Computed values

DFT-r2SCAN predicts that monoclinic IrTaO4 (No. 12) has a mean atomic volume of 13.2 A^3/atom. DFT-r2SCAN gives the (100) surface of tetragonal AlCuPt2 (No. 139) (9.9-Å-thick slab) a work function φ of 4.93 eV. DFT-r2SCAN predicts that the neutral point defect Ga_In in orthorhombic Ga6In2As3Sb5 (No. 42) (32-atom supercell) has a mean radial shift ⟨Δr⟩ of the defect's first neighbours (negative if inward) of -0.128 Å and a maximum host-atom displacement Δr_max of 0.138 Å. HSEsol predicts that Ga substituting for Hg in BaHg2 (Imma) (1 in 16) has an electronic DOS in a window of about ±0.4 eV centered on the Fermi energy of 0.595 states/eV per atom. r²SCAN+D3(BJ) predicts that the point defect Ga_Pt (next to 5 S and 1 Se) in triclinic Pt4S3Se3Te2 (No. 1) (1 of 8 replaced) has an electronic DOS in a window of about ±0.4 eV centered on the Fermi energy of 0.226 states/eV per atom. r²SCAN+rVV10 predicts that the (001) surface of ε-iron monosilicide (8.8-Å-thick slab) has a calculated bandgap of 0.00 eV. Measurements on bulk FeSi (cubic B20, P213) find a band gap of 0.07 eV (single crystal, infrared reflectivity). PET-OMat-S (machine-learned potential) gives the neutral point defect V_Mn in monoclinic SnMnCa2Se4 (No. 10) (relative to the pure elements, supercell of 32 atoms) a formation enthalpy of 0.84 eV. DFT-r2SCAN gives the (100) surface of orthorhombic Sn2Pb2MgSe5 (No. 44) (8.3-Å-thick slab) an electron affinity χ of 3.34 eV. DFT-r2SCAN gives a (001) slab of GaAg6Au5 (approximately 12 Å in thickness, {110}-oriented in the parent tetragonal frame, cadmium in place of the outermost silver) an electronic DOS in a window of about ±0.2 eV centered on the Fermi energy of 0.265 states/eV per atom. v2-sregTM predicts that the (001) surface of orthorhombic SnInZr (No. 63) (10.4-Å-thick slab) has a calculated bandgap of 0.00 eV. DFT-r2SCAN predicts that tetragonal AlAu4Ti3 (No. 139) (remark: doubtful: it includes the strain energy of another functional's geometry) has a ΔHf of -0.46 eV atom⁻¹. r²SCAN+rVV10+SOC gives the point defect Cl_Te (next to 3 Bi and 3 Sb) in monoclinic BiSb3Te3 (No. 12) (1 of 18 replaced) (remark: doubtful: it includes the strain energy of another functional's geometry) an energy of substitution of -0.75 eV. DFT-PBEsol gives the point defect In_Si (8-fold site) in tetragonal AlPt4Sc2Si3 (No. 115) (1 of 12 replaced) an electronic DOS in a window of about ±0.4 eV centered on the Fermi energy of 0.548 states/eV per atom. DFT-HSE06 predicts that the neutral point defect V_Zr in rhombohedral ZrBi2SrO6 (No. 146) (40-atom supercell) has a calculated widest band gap in the vicinity of the Fermi level of 2.026 eV and a calculated energy gap between occupied and unoccupied states of 2.026 eV. DFT-HSE06 gives the neutral point defect V_Pb (site 2 of 4) in orthorhombic ordered PbS0.125Se0.875 (No. 47) (relative to the pure elements, supercell of 32 atoms) (remark: doubtful: it includes the strain energy of another functional's geometry) a formation enthalpy of 2.82 eV. mBEEF gives the point defect Zr_Ta (site 1 of 2) in 6R-tantalum diselenide (1 of 8 replaced) (remark: doubtful: it includes the strain energy of another functional's geometry) an energy of substitution of -1.78 eV. DFT-HSE06 predicts that the point defect Pb_Sb (4-fold site) in orthorhombic Cu4Ba2GeSb3 (No. 21) (1 of 9 replaced) has an electronic DOS in a window of about ±0.4 eV centered on the Fermi energy of 0.294 states/eV per atom. SevenNet-l3i5 (machine-learned potential) gives α-Li2IrO3 (C2/m) a lowest q = 0 optical phonon frequency ν_opt (minus sign if imaginary) of 95.21 1/cm. DFT-PBEsol gives the point defect In_Zn (4-fold site) in tetragonal AlZn3Ca (No. 107) (1 of 15 replaced) an electronic DOS in a window of about ±0.4 eV centered on the Fermi energy of 0.404 states/eV per atom. DFT-PBEsol predicts that rhombohedral Zn2Cd3SSe4 (No. 160) has a bulk modulus of 58 GPa. HSE03 gives trigonal InPdHf (No. 157) an electronic DOS in a window of about ±0.4 eV centered on the Fermi energy of 0.365 states/eV per atom. DFT-r2SCAN predicts that the neutral point defect V_Si (site 9 of 9) in monoclinic ordered Sn0.25Si0.75 (No. 6) (24-atom simulation cell, Si-rich chemical potentials) has a formation enthalpy of 0.90 eV. vdW-DF3-opt2 gives Ir substituting for Nb (7-fold site) in Nb5Te4 (I4/m) (1 in 15) an energy of substitution of 0.96 eV. DFT-PBEsol gives monoclinic NiPt2Fe3 (No. 12) a unit cell dimension a of 12.88 Å, a b-axis lattice constant of 2.645 Å, a unit-cell parameter c of 4.499 Å, a mass density of 13.42 g/cm³, a ⟨dNN⟩ of 2.539 Å and a lattice parameter β (conventional cell) of 95.74 deg.